First-principles data

compound	symmetry	case	theory	remark	result	measured
tin disulfide (SnS2)	I41/amd, #141	point defect Sb_Sn, 1 out of 8	DFT-PBE	-	computed widest gap near the Fermi level 0.343 eV; computed gap between filled and empty levels 0.000 eV	undoped SnS2 (P-3m1): band gap = 2.14 eV (300 K, optical absorption)
GeSi3	R3m, #160	point defect Al_Ge, 1 out of 7	DFT-PBE	doubtful: the k-points may have missed a band edge, or a crossing of bands	computed widest gap near the Fermi level 0.502 eV; computed gap between filled and empty levels 0.000 eV	-
ScIn2AlN4	P-42m	Hg substituting for Al, 1 in 4	revPBE	-	computed widest gap near the Fermi level 0.838 eV; computed gap between filled and empty levels 0.000 eV	-
gray selenium (Se)	-	point defect Li_i (q = 0), 27-atom host supercell	PBE+D4	-	computed widest gap near the Fermi level 0.245 eV; computed gap between filled and empty levels 0.000 eV	undoped Se (hexagonal, P3121): band gap = 1.77 eV
Mg2CdZnS4	R3m, #160	point defect Sb_S (next to 1 Mg and 3 Zn), 1 out of 16	HSEsol	doubtful	computed widest gap near the Fermi level 1.321 eV; net spin moment of the cell 0.998 μB; largest spin moment on one atom 0.304 μB	-
Sc2AlN3	P-3m1, #164	-	r2SCAN+rVV10	-	computed widest gap near the Fermi level 0.744 eV; computed gap between filled and empty levels 0.744 eV	-
HfZr2TiO8	I-4	neutral O vacancy (4-fold site), 24-atom cell	DFT-PBE	-	computed widest gap near the Fermi level 2.400 eV; computed gap between filled and empty levels 0.569 eV	-
PbCd4S5	C2/m, #12	-	DFT-HSE06	-	computed widest gap near the Fermi level 1.330 eV; computed gap between filled and empty levels 1.330 eV	-
TiSiN2O	P1, #1	-	DFT-PBEsol	-	computed widest gap near the Fermi level 2.557 eV; computed gap between filled and empty levels 2.557 eV	-
Cd4Se2STe	Pmm2, #25	point defect P_Se, dopant: P, 12.5%	DFT-PBE	-	computed widest gap near the Fermi level 0.394 eV; computed gap between filled and empty levels 0.000 eV	-
BC8 carbon	-	-	vdW-DF-C09	-	computed widest gap near the Fermi level 2.565 eV; computed gap between filled and empty levels 2.565 eV	C (adamantine): band gap = 5.6 eV (300 K)
Mg3MnTe4	P-4m2, #115	-	DFT-HSE06	-	computed widest gap near the Fermi level 3.152 eV; computed gap between filled and empty levels 3.152 eV; largest spin moment on one atom 4.325 μB	-